{"formula": "EuSi6", "sg": "Cmcm", "xc": "DFT (r2SCAN)", "field gradient Vzz (Eu) [×10²¹ V/m²]": 5.30, "field gradient's asymmetry (Eu)": 0.27, "quadrupole coupling size (Eu) [MHz]": 116, "highest NQR line (Eu) [MHz]": 34.2}
{"formula": "YHfCu", "sg": "I4/mmm", "xc": "DFT (r2SCAN)", "field gradient Vzz (Cu) [×10²¹ V/m²]": 4.35, "field gradient's asymmetry (Cu)": 0.00, "quadrupole coupling size (Cu) [MHz]": 23.1, "highest NQR line (Cu) [MHz]": 11.6}
{"formula": "C6H18N8O6S2", "sg": "P-1", "xc": "r²SCAN+rVV10", "field gradient Vzz (S) [×10²¹ V/m²]": 21.3, "field gradient's asymmetry (S)": 0.68, "quadrupole coupling size (S) [MHz]": 35.7, "highest NQR line (S) [MHz]": 19.2}
{"formula": "RhZnGa", "sg": "C2/m", "xc": "DFT (r2SCAN)", "field gradient Vzz (Rh) [×10²¹ V/m²]": 1.37, "field gradient's asymmetry (Rh)": 0.52, "field gradient Vzz (Zn) [×10²¹ V/m²]": -1.31, "field gradient's asymmetry (Zn)": 0.43, "quadrupole coupling size (Zn) [MHz]": 3.86, "highest NQR line (Zn) [MHz]": 1.12}
{"formula": "Na2CaUSe4", "sg": "P2/m", "xc": "r²SCAN+rVV10", "field gradient Vzz (Ca) [×10²¹ V/m²]": 0.66, "field gradient's asymmetry (Ca)": 0.43, "quadrupole coupling size (Ca) [MHz]": 0.647, "highest NQR line (Ca) [MHz]": 0.136}
{"formula": "KH3PO3F", "sg": "P2_1/c", "xc": "DFT (r2SCAN)", "field gradient Vzz (K) [×10²¹ V/m²]": 0.53, "field gradient's asymmetry (K)": 0.65, "quadrupole coupling size (K) [MHz]": 0.773, "highest NQR line (K) [MHz]": 0.413, "field gradient Vzz (P) [×10²¹ V/m²]": 3.96, "field gradient's asymmetry (P)": 0.45}
{"formula": "ZrNiAl3", "sg": "P2_1/m", "xc": "DFT (r2SCAN)", "field gradient Vzz (Zr) [×10²¹ V/m²]": 5.77, "field gradient's asymmetry (Zr)": 0.06, "quadrupole coupling size (Zr) [MHz]": 24.6, "highest NQR line (Zr) [MHz]": 7.36, "field gradient Vzz (Ni) [×10²¹ V/m²]": 2.91, "field gradient's asymmetry (Ni)": 0.36}
{"formula": "Mg3In2Sn", "sg": "P4/mmm", "xc": "DFT (r2SCAN)", "field gradient Vzz (In) [×10²¹ V/m²]": -4.57, "field gradient's asymmetry (In)": 0.00, "quadrupole coupling size (In) [MHz]": 85.3, "highest NQR line (In) [MHz]": 14.2, "field gradient Vzz (Sn) [×10²¹ V/m²]": -9.45, "field gradient's asymmetry (Sn)": 0.00}
{"formula": "Ni6Sn2P", "sg": "P-62m", "xc": "DFT (r2SCAN)", "field gradient Vzz (Sn) [×10²¹ V/m²]": 11.8, "field gradient's asymmetry (Sn)": 0.00, "field gradient Vzz (P) [×10²¹ V/m²]": -0.74, "field gradient's asymmetry (P)": 0.00}
{"formula": "CaCu2In3", "sg": "P6/mmm", "xc": "DFT (r2SCAN)", "field gradient Vzz (Ca) [×10²¹ V/m²]": 1.10, "field gradient's asymmetry (Ca)": 0.00, "quadrupole coupling size (Ca) [MHz]": 1.09, "highest NQR line (Ca) [MHz]": 0.233, "field gradient Vzz (Cu) [×10²¹ V/m²]": -0.53, "field gradient's asymmetry (Cu)": 0.00}
{"formula": "BaMnAgAs2", "sg": "I-4m2", "xc": "DFT (r2SCAN)", "field gradient Vzz (Ba) [×10²¹ V/m²]": 0.36, "field gradient's asymmetry (Ba)": 0.00, "quadrupole coupling size (Ba) [MHz]": 2.05, "highest NQR line (Ba) [MHz]": 1.02, "field gradient Vzz (Mn) [×10²¹ V/m²]": 1.52, "field gradient's asymmetry (Mn)": 0.00}
{"formula": "SrMoMnP2", "sg": "I-4m2", "xc": "DFT (r2SCAN)", "field gradient Vzz (P) [×10²¹ V/m²]": 1.29, "field gradient's asymmetry (P)": 0.97}
{"formula": "Y11In9Ga4", "sg": "Cmmm", "xc": "DFT (r2SCAN)", "field gradient Vzz (Ga) [×10²¹ V/m²]": -9.16, "field gradient's asymmetry (Ga)": 0.12, "quadrupole coupling size (Ga) [MHz]": 37.9, "highest NQR line (Ga) [MHz]": 19.0}
{"formula": "Y2TiTaSi2", "sg": "P-4m2", "xc": "DFT (r2SCAN)", "field gradient Vzz (Ta) [×10²¹ V/m²]": -6.61, "field gradient's asymmetry (Ta)": 0.00, "quadrupole coupling size (Ta) [MHz]": 507, "highest NQR line (Ta) [MHz]": 109, "field gradient Vzz (Si) [×10²¹ V/m²]": 0.32, "field gradient's asymmetry (Si)": 0.14}
{"formula": "Ag2CrO4", "sg": "Fddd", "xc": "DFT (r2SCAN)", "field gradient Vzz (Ag) [×10²¹ V/m²]": 9.85, "field gradient's asymmetry (Ag)": 0.79, "field gradient Vzz (Cr) [×10²¹ V/m²]": 0.49, "field gradient's asymmetry (Cr)": 0.66, "quadrupole coupling size (Cr) [MHz]": 1.79, "highest NQR line (Cr) [MHz]": 0.956, "lab value": "Ag2CrO4 (Pnma): field gradient asymmetry 0.28 (for Cr, at 295 K, by nuclear magnetic resonance), quadrupole coupling 4.1 MHz (for Cr, for ⁵³Cr, at 295 K, by nuclear magnetic resonance)"}
{"formula": "Y2SnSe4", "sg": "Cmcm", "xc": "r²SCAN+rVV10", "field gradient Vzz (Y) [×10²¹ V/m²]": -1.69, "field gradient's asymmetry (Y)": 0.61, "field gradient Vzz (Sn) [×10²¹ V/m²]": 18.7, "field gradient's asymmetry (Sn)": 0.10}
{"formula": "EuNi2Cu3", "sg": "P6/mmm", "xc": "DFT (r2SCAN)", "field gradient Vzz (Eu) [×10²¹ V/m²]": 5.63, "field gradient's asymmetry (Eu)": 0.00, "quadrupole coupling size (Eu) [MHz]": 123, "highest NQR line (Eu) [MHz]": 36.9, "field gradient Vzz (Ni) [×10²¹ V/m²]": -2.89, "field gradient's asymmetry (Ni)": 0.00}
{"formula": "FePd2Ag", "sg": "P4/mmm", "xc": "DFT (r2SCAN)", "field gradient Vzz (Fe) [×10²¹ V/m²]": 0.27, "field gradient's asymmetry (Fe)": 0.00, "field gradient Vzz (Pd) [×10²¹ V/m²]": 0.14, "field gradient's asymmetry (Pd)": 0.00, "quadrupole coupling size (Pd) [MHz]": 2.20, "highest NQR line (Pd) [MHz]": 0.661}
{"formula": "SbNSe", "sg": "P21/c", "xc": "r²SCAN+rVV10", "field gradient Vzz (Sb) [×10²¹ V/m²]": -27.7, "field gradient's asymmetry (Sb)": 0.62, "quadrupole coupling size (Sb) [MHz]": 363, "highest NQR line (Sb) [MHz]": 102, "field gradient Vzz (N) [×10²¹ V/m²]": -11.4, "field gradient's asymmetry (N)": 0.02}
{"formula": "Na2FeS2", "sg": "Ibam", "xc": "DFT (r2SCAN)", "field gradient Vzz (S) [×10²¹ V/m²]": -2.53, "field gradient's asymmetry (S)": 0.41, "quadrupole coupling size (S) [MHz]": 4.25, "highest NQR line (S) [MHz]": 2.18}
{"formula": "Li2GeVO5", "sg": "P4/nmm", "xc": "r²SCAN+U", "field gradient Vzz (Li) [×10²¹ V/m²]": 0.30, "field gradient's asymmetry (Li)": 0.05, "quadrupole coupling size (Li) [MHz]": 0.291, "highest NQR line (Li) [MHz]": 0.146, "field gradient Vzz (Ge) [×10²¹ V/m²]": -0.009, "field gradient's asymmetry (Ge)": 0.43}
{"formula": "Cd7ZnTe8", "sg": "F-43m", "xc": "r²SCAN+rVV10", "field gradient Vzz (Zn) [×10²¹ V/m²]": 0.00}
{"formula": "CaAuZn3", "sg": "Cmcm", "xc": "DFT (r2SCAN)", "field gradient Vzz (Ca) [×10²¹ V/m²]": 1.90, "field gradient's asymmetry (Ca)": 0.05, "quadrupole coupling size (Ca) [MHz]": 1.87, "highest NQR line (Ca) [MHz]": 0.401}
{"formula": "CaAl", "sg": "I4/mmm", "xc": "DFT (r2SCAN)", "field gradient Vzz (Al) [×10²¹ V/m²]": 0.38, "field gradient's asymmetry (Al)": 0.56, "quadrupole coupling size (Al) [MHz]": 1.34, "highest NQR line (Al) [MHz]": 0.381}